Calculated properties

rhombohedral FNdO by r2SCAN (remark: 4f levels left out) → calculated VBM–CBM gap 4.95 eV
BaMg2Se3 in Immm by r²SCAN+rVV10 → calculated VBM–CBM gap 1.97 eV
O5SiSrTi in C2/c, monoclinic by r2SCAN → calculated VBM–CBM gap 3.33 eV
fingerite (Cu11O26V6) by r2SCAN → calculated VBM–CBM gap 1.11 eV; vs lab value: Cu11O26V6 (P-1): band gap = 1.83 eV (film, spectroscopic ellipsometry)
AlAuTe2 in Ibam, orthorhombic by r²SCAN+rVV10 → calculated VBM–CBM gap 1.08 eV
MgO8S2Sn in C2/m, monoclinic by r2SCAN → calculated VBM–CBM gap 4.55 eV
MnSbSe4 in C2/m by r²SCAN+rVV10 → calculated VBM–CBM gap 0.00 eV
CuMnO6Te in P4_2nm, tetragonal by r²SCAN+U → calculated VBM–CBM gap 0.00 eV